{"compound": "Li2InAs", "space_group": "P63/mmc", "system": "at 2 GPa", "method": "PBE", "N(E) within ~0.2 eV of EF [states/eV per atom]": 0.392}
{"compound": "PdPt2NiSi4", "space_group": "Pm", "system": "at 2 GPa", "method": "LDA", "N(E) within ~0.2 eV of EF [states/eV per atom]": 0.263}
{"compound": "MgHgS2", "space_group": "P4/mmm", "method": "PBEsol", "N(E) within ~0.2 eV of EF [states/eV per atom]": 0.221, "Fermi-surface average of vF [10⁵ m/s]": 5.734, "arithmetic mean of the Voigt and Reuss shear moduli [GPa]": 31.30, "VRH Young's modulus [GPa]": 83.24, "second-order elastic constant C11 [GPa]": 128.8, "second-order elastic constant C12 [GPa]": 54.10}
{"compound": "VTiCN", "space_group": "P4/mmm, tetragonal", "method": "LDA", "N(E) within ~0.2 eV of EF [states/eV per atom]": 0.512, "Fermi-surface average of vF [10⁵ m/s]": 5.033}
{"compound": "MnSnBi", "space_group": "Fmmm, orthorhombic", "system": "-2.25% (010) biaxial strain, out-of-plane dimension fixed", "method": "WC", "N(E) within ~0.2 eV of EF [states/eV per atom]": 0.612, "spin polarisation of the electronic states near the Fermi level [%]": -9.99, "largest local spin magnetic moment μ_spin [μB]": 3.056}
{"compound": "IrSi2", "space_group": "Fm-3m, cubic", "system": "-1.2% strain applied along the [001] axis", "method": "r2SCAN", "N(E) within ~0.2 eV of EF [states/eV per atom]": 0.318, "Fermi-surface average of vF [10⁵ m/s]": 8.635, "strain-induced change in total energy [meV/atom]": 0.015, "axial stress under uniaxial loading (tensile positive) [GPa]": -0.212}
{"compound": "alpha-Sn", "space_group": "Fd-3m, cubic", "method": "r²SCAN+D3(BJ)", "N(E) within ~0.2 eV of EF [states/eV per atom]": 0.024}
{"compound": "Fe5Co2PtNi2", "space_group": "P4mm, tetragonal", "method": "r2SCAN", "N(E) within ~0.2 eV of EF [states/eV per atom]": 0.660, "spin polarisation of the electronic states near the Fermi level [%]": -58.99, "largest local spin magnetic moment μ_spin [μB]": 3.203}
{"compound": "SnSbCl", "space_group": "P3m1, trigonal", "method": "rVV10", "remark": "doubtful", "N(E) within ~0.2 eV of EF [states/eV per atom]": 0.278}
{"compound": "TaMo2CN2", "space_group": "P-6m2, hexagonal", "system": "same cell size and shape as TaNb2CN2", "method": "PBE", "N(E) within ~0.2 eV of EF [states/eV per atom]": 0.326}
{"compound": "MoFeGa2Ge2", "space_group": "P-4m2", "method": "LDA", "N(E) within ~0.2 eV of EF [states/eV per atom]": 0.784, "largest local spin magnetic moment μ_spin [μB]": 1.457}
{"compound": "LaPdGa6", "space_group": "P4/mmm, tetragonal", "system": "-3.6% (110) biaxial strain, out-of-plane dimension fixed", "method": "PBE", "N(E) within ~0.2 eV of EF [states/eV per atom]": 0.280, "avg. in-plane stress (+ = tension) [GPa]": -7.819}
{"compound": "Mn4HgPb", "space_group": "P-6m2, hexagonal", "system": "-2.4% equibiaxial strain in (10-10)", "method": "WC", "N(E) within ~0.2 eV of EF [states/eV per atom]": 0.948, "spin polarisation of the electronic states near the Fermi level [%]": 16.12, "largest local spin magnetic moment μ_spin [μB]": 3.293}
{"compound": "BeCe2As2Te", "space_group": "P-6m2", "system": "at 6 GPa", "method": "PBEsol", "remark": "doubtful", "N(E) within ~0.2 eV of EF [states/eV per atom]": 2.011, "spin polarisation of the electronic states near the Fermi level [%]": 83.97}
{"compound": "NaGa4", "space_group": "I4/mmm, tetragonal", "method": "PBE", "N(E) within ~0.2 eV of EF [states/eV per atom]": 0.249, "direction-averaged Drude plasma frequency [eV]": 5.441, "basal-plane Drude plasma energy ħω_p [eV]": 6.259, "Drude plasma energy ħω_p along the c axis [eV]": 3.236, "product of resistivity and electron mean free path, averaged over directions [10⁻¹⁶ Ω m²]": 17.98, "product of resistivity and electron mean free path in the ab plane [10⁻¹⁶ Ω m²]": 13.76}
{"compound": "IrPt2NiSi4", "space_group": "Pm, monoclinic", "method": "PBEsol", "N(E) within ~0.2 eV of EF [states/eV per atom]": 0.249}
{"compound": "Ba2TiRuO6", "space_group": "P4/mmm, tetragonal", "system": "-1.5% (001) biaxial strain, out-of-plane dimension fixed", "method": "PBE", "N(E) within ~0.2 eV of EF [states/eV per atom]": 0.400}
{"compound": "PtReS4", "space_group": "P2/m, monoclinic", "system": "same cell size and shape as PtReSe4", "method": "optB88-vdW", "N(E) within ~0.2 eV of EF [states/eV per atom]": 0.680}
{"compound": "Ti2SnCN2", "space_group": "P3m1", "method": "PBE", "N(E) within ~0.2 eV of EF [states/eV per atom]": 0.247}
{"compound": "HfTaTi2Si4", "space_group": "Pmmm, orthorhombic", "method": "PBE", "N(E) within ~0.2 eV of EF [states/eV per atom]": 0.556}
{"compound": "WNbO4", "space_group": "Cmmm", "method": "PBE", "N(E) within ~0.2 eV of EF [states/eV per atom]": 0.504}
{"compound": "B1 ScSb", "method": "PBEsol", "N(E) within ~0.2 eV of EF [states/eV per atom]": 0.184, "Fermi-surface average of vF [10⁵ m/s]": 6.852, "arithmetic mean of the Voigt and Reuss shear moduli [GPa]": 37.98, "VRH Young's modulus [GPa]": 97.13, "second-order elastic constant C11 [GPa]": 173.1, "second-order elastic constant C12 [GPa]": 23.12}
{"compound": "LaMnSi2", "space_group": "Cmcm, orthorhombic", "method": "LAK", "N(E) within ~0.2 eV of EF [states/eV per atom]": 0.444, "spin polarisation of the electronic states near the Fermi level [%]": -14.14, "largest local spin magnetic moment μ_spin [μB]": 3.418, "measured": "ordered moment 2.07 μB (for Mn, 2 K, neutron powder diffraction)"}
{"compound": "Ruddlesden-Popper Ba2RuO4", "system": "-1% strain applied along the [100] axis", "method": "PBE", "N(E) within ~0.2 eV of EF [states/eV per atom]": 0.557, "strain-induced change in total energy [meV/atom]": 0.339, "axial stress under uniaxial loading (tensile positive) [GPa]": -0.952}
{"compound": "TaNbN2", "space_group": "Pmmn", "method": "PBE", "N(E) within ~0.2 eV of EF [states/eV per atom]": 0.429}
{"compound": "TiMoN2", "space_group": "P6_3/mmc, hexagonal", "system": "+2% equibiaxial strain in (0001)", "method": "PBE", "N(E) within ~0.2 eV of EF [states/eV per atom]": 0.631}
{"compound": "La3Ni2B2N3", "space_group": "I4/mmm, tetragonal", "system": "+1.2% equibiaxial strain in (001)", "method": "LDA", "N(E) within ~0.2 eV of EF [states/eV per atom]": 0.352, "strain-induced change in total energy [meV/atom]": 3.276, "avg. in-plane stress (+ = tension) [GPa]": 3.307}
{"compound": "Zr2AgC", "space_group": "P6_3/mmc, hexagonal", "system": "same cell size and shape as Zr2InC", "method": "PBEsol", "N(E) within ~0.2 eV of EF [states/eV per atom]": 0.864}
{"compound": "corundum-type V2O3", "system": "-1.5% strain applied along the [0001] axis", "method": "PBE", "remark": "doubtful", "N(E) within ~0.2 eV of EF [states/eV per atom]": 0.355, "spin polarisation of the electronic states near the Fermi level [%]": 49.40}
{"compound": "Au3Cu3Sn2", "space_group": "P-6m2", "method": "r2SCAN", "N(E) within ~0.2 eV of EF [states/eV per atom]": 0.252}
{"compound": "SnBeSe2", "space_group": "R-3m, rhombohedral", "method": "PBE", "N(E) within ~0.2 eV of EF [states/eV per atom]": 0.118}
{"compound": "ordered Ge0.75Sn0.25", "space_group": "P-4m2, tetragonal", "system": "+2.4% strain applied along the [110] axis", "method": "revPBE", "N(E) within ~0.2 eV of EF [states/eV per atom]": 0.066}